First-principles data

When the (110) CaRa2SeO6 surface (Fm-3m) (d_slab = 11.7 Å) is calculated with DFT-r2SCAN, the calculated smallest direct gap is 2.114 eV. We ran DFT-HSE06 on the (010) Li2TeS3 surface (P21/c) (d_slab = 17.0 Å) and found that its calculated smallest direct gap is 1.369 eV. In experiments on bulk Li2TeS3 (P21/c), the optical gap is 1.95 eV (at an unstated temperature, from the optical absorption spectrum). We ran r2SCAN+D3(BJ) on Sb2Te3 (P-3m1) and found that its calculated smallest direct gap is 0.448 eV. When the (001) surface of AgSbS2 (P2/c) (5.4 Å film) is calculated with HSEsol, the calculated smallest direct gap is 1.638 eV. Experimentally, bulk AgSbS2 (miargyrite, monoclinic, Cc) has a band gap of 1.72 eV (powder, diffuse reflectance spectroscopy). We ran DFT-PBEsol on Sn3O4 (Pbam) and found that its calculated smallest direct gap is 0.975 eV. We ran r2SCAN+rVV10 on the (010) Ga3NP2 surface (Imm2) (d_slab = 10.9 Å) and found that its calculated smallest direct gap is 0.716 eV. When the (100) SnGe3 surface (C2) (4.2 Å film with H-terminated surfaces) is calculated with DFT-HSE06, the calculated smallest direct gap is 2.594 eV. When the (101) surface of Hg2SiTe4 (I-42m) (16.7 Å film) is calculated with DFT-HSE06, the calculated smallest direct gap is 1.804 eV. When the (001) Pb2STe surface (C2/m) (d_slab = 21.5 Å) is calculated with r2SCAN+rVV10, the calculated smallest direct gap is 0.741 eV. When the (010) double perovskite YSr2SbO6 surface (d_slab = 8.8 Å) is calculated with DFT-HSE06, the calculated smallest direct gap is 3.873 eV. When the (100) Gd2S3-type Sc2O3 surface (Pnma) (d_slab = 5.6 Å) is calculated with HISS, the calculated smallest direct gap is 6.086 eV. When bulk Sc2O3 (cubic, Ia-3) is measured, the band gap is 6.0 eV. We ran DFT-PBEsol on BiMgBaH (P3m1) and found that its calculated smallest direct gap is 1.576 eV. When the (010) surface of Cd3Hg2Se2Te3 (Cm) (9.0 Å film) is calculated with DFT-PBEsol, the calculated smallest direct gap is 1.011 eV. We ran HSEsol on a (001)-oriented slab of ZnNaCsS2 (~8 Å thick, indexed on the ordered crystal's axes) and found that its calculated smallest direct gap is 3.035 eV. We ran DFT-r2SCAN on the (010) surface of Ba2ThAg2Se5 (C2/m) (8.7 Å film) and found that its calculated smallest direct gap is 1.648 eV. When RbAlPH (P63mc) is calculated with HSE03, the calculated smallest direct gap is 3.257 eV. When ZrS2 (P21/m) is calculated with HISS, the calculated smallest direct gap is 2.542 eV. We ran optPBE-vdW on the (11-20) CuSrSb surface (P63/mmc) (d_slab = 6.7 Å) and found that its calculated smallest direct gap is 0.338 eV. We ran DFT-PBEsol on the (11-20) LiN3 surface (R-3m) (d_slab = 8.1 Å) and found that its calculated smallest direct gap is 3.506 eV. We ran SG4 on the (100) CdPb3S4 surface (Imm2) (d_slab = 10.1 Å) and found that its calculated smallest direct gap is 0.999 eV. We ran HSE12s on the (111) RuCa2H6 surface (Fm-3m) (d_slab = 16.4 Å) and found that its calculated smallest direct gap is 4.111 eV. We ran HSE06+D3 on a free-standing 2D crystal of orange HgI2 (I41/amd) (1-layer) and found that its calculated smallest direct gap is 2.944 eV. Measurements on bulk HgI2 (red tetragonal, P42/nmc) find a band gap of 2.1 eV (300 K). When the (100) Al2InNP2 surface (I-4m2) (d_slab = 9.4 Å) is calculated with DFT-PBEsol, the calculated smallest direct gap is 0.545 eV. When the (10-10) surface of CdSnS2 (P63mc) (14.1 Å film) is calculated with HISS (remark: doubtful: the cells may differ in a second way, such as a distortion that only some of them made, so their differences needn't come from the stated change), the calculated smallest direct gap is 1.980 eV. We ran r2SCAN+D3(BJ)-ATM on the (010) AuAg3S2 surface (Ibam) (d_slab = 6.3 Å) and found that its calculated smallest direct gap is 2.499 eV. When the (010) LiSeAsS surface (Cm) (d_slab = 5.3 Å) is calculated with DFT-r2SCAN, the calculated smallest direct gap is 1.866 eV. When ZrMgO3 (R-3) is calculated with OFR2, the calculated smallest direct gap is 4.729 eV. We ran HISS on ZrRb2Br6 (Fm-3m) and found that its calculated smallest direct gap is 4.454 eV. We ran DFT-HSE06 on OsSi2 (Cmce) and found that its calculated smallest direct gap is 1.617 eV. When the (001) TiZr2O6 surface (P42/mnm) (d_slab = 14.1 Å) is calculated with DFT-HSE06, the calculated smallest direct gap is 3.971 eV. We ran DFT-HSE06 on the (001) InAgBaP2 surface (C2/m) (d_slab = 9.1 Å) and found that its calculated smallest direct gap is 0.977 eV. When Cs2NH5 (Cm) is calculated with DFT (LDA), the calculated smallest direct gap is 2.689 eV.